[GGA-PBEsol] wurtzite CdTe in P63mc: calculated energy band gap = 0.71 eV [observed: CdTe (P63mc): band gap = 1.47 eV (film, UV-Vis absorption)]
[rev-vdW-DF2] CdCl2-type NiCl2, freestanding sheet, number of layers: 4: maximum site-projected spin moment = 1.423 μ_B
[r²SCAN] body-centered cubic Li, substitutional Ag impurity (AgLi), 1/54 substitution: volume change per atom = -2.153 %
[GGA-PBEsol] SnSrP(100) surface in P4/nmm, 6.5 Å slab: average distance from each atom to its closest neighbor = 2.619 Å, extent of the slab's atomic coordinates along the surface normal = 4.288 Å, shortest nearest-neighbor distance = 2.417 Å
[GGA-PBEsol] TiAgAl2 in P4/mmm: near-Fermi-level density of states (DOS, window half-width ≈ 0.4 eV) = 0.512 states/eV per atom
[PET-OMat-S (machine-learned potential)] B20 CoGe(001) surface, 6.8 Å slab: surface formation energy = 1.26 J/m²
[r²SCAN] GaB5Sb3As3 in Cm: mass density = 5.718 g/cm3, average distance from each atom to its closest neighbor = 2.168 Å, unit cell dimension a = 13.73 Å, lattice constant b = 3.617 Å, lattice parameter c = 8.692 Å, ∠(a, c) of the conventional cell = 106.2 degrees
[DFT-LDA] PdCo, (001)-oriented film, thickness ≈ 9 Å, indexed as {311} in the underlying cubic cell, Pt substituted for the outermost Pd: WF = 5.64 eV
[DFT-LDA] Ga3Co(100) surface in P4_2/mnm, 12.5 Å slab: near-Fermi-level density of states (DOS, window half-width ≈ 0.2 eV) = 0.551 states/eV per atom
[GGA-PBE] InGaP2 in R3m, under -1% of biaxial strain in the (0001) plane ({111} on the underlying cubic axes): unit cell dimension a = 4.012 Å, lattice parameter c = 40.05 Å
[SevenNet-l3i5 (machine-learned potential)] PdCu2FeN in P4/mmm: mean atomic volume = 11.0 A^3/atom
[rev-vdW-DF2] PbSe in Cmcm, As at the Se position (AsSe), 1/12 substitution (remark: doubtful): total spin magnetic moment of the cell = 0.233 μ_B, maximum site-projected spin moment = 0.043 μ_B
[DFT-LDA] WGeSi in I4mm (remark: doubtful: it includes the strain energy of another functional's geometry): E_form = -0.21 eV atom⁻¹
[GGA-PBEsol] Si4Ge3C in R3m, Co at the Si position (CoSi) (site 2 of 2), doped at 1 in 16, biaxially strained by +3% in the (111) plane: unit cell dimension a = 7.624 Å, lattice parameter c = 8.962 Å, average distance from the dopant site to its nearest neighbor = 1.926 Å, volume change per atom = -0.228 %
[r²SCAN] MoW2Ge2Si4(010) surface in C2/m, 6.9 Å slab: WF = 4.29 eV
[MACE-MPA-0 (machine-learned potential)] HfTiSbP in P63mc, As substituting for P, 1 in 8: ΔE_sub = 0.77 eV